With HSE06, we obtain for NaInTe2 in I4/mcm a volume per atom of 31.6 A^3/atom. As measured, it has a volume of 31.53 Å³/atom (diffraction).

With evGW0, we obtain for wurtzite boron phosphide a calculated band-gap energy of 1.97 eV. In experiments on BP (F-43m), the band gap is 2.0 eV (298 K).

Calculations on the (010) surface of Ba2NbN3 in C2/c with r2SCAN+rVV10 yield an ionisation energy of 2.27 eV.

Calculations on the (001) surface of Y5Sn4 in Pnma with r2SCAN yield a work function Φ of 3.80 eV.